* pyrite-type PdSe₂: DFT-HSE06 volume 20 Å³/atom [observed: PdSe2 (Pbca): volume 21.20 Å³/atom (diffraction)]
* GaB4As5 (Imm2): DFT-PBEsol shear modulus (Hill average) 97.55 GPa, Young's modulus (Hill average) 230.8 GPa, Poisson's ratio (Hill average) 0.183, Vickers hardness (empirical estimate) 14.73 GPa, longitudinal speed of sound in a polycrystal 6.869 km/s
* U2Ru2Sn (P4/mbm): DFT-r2SCAN density of states within about 0.2 eV of the Fermi level 1.315 states/eV per atom
* tetragonal indium telluride (In₃Te) (P4/mmm, #123), (110) slab, 13.9 Å thick layer: DFT-r2SCAN work function 4.1 eV